cubic PbF2 by LDA → ε∞ 3.46 [expt.: electronic permittivity = 2.9 (fluorite, approximate value)]
orthorhombic InBr (space group #63) by BLYP (remark: it relaxed far from the starting structure) → ε∞ 2.80 [expt.: electronic permittivity = 6.5]
NbSbO4 (space group Pna21) by LDA → ε∞ 6.52
BeTe (space group F-43m) by B3LYP → ε∞ 6.55 [expt.: electronic permittivity = 6.9]
green phase CuGd2BaO5 by HSEsol → ε∞ 4.39
rhombohedral KIO3 (space group R3m) by PBE → ε∞ 3.45
β-GaLiO2, structure relaxed at the r²SCAN level by HSE06 (remark: on the structure from r²SCAN) → ε∞ 2.99 [expt.: electronic permittivity = 3.027 (along a, ellipsometry)]
rock-salt KBr (space group Fm-3m) by B3LYP → ε∞ 2.36 [expt.: electronic permittivity = 2.33 (NaCl type)]
CsCl-type CsBr by BLYP → ε∞ 2.75 [expt.: electronic permittivity = 2.78 (CsCl structure, 290 K)]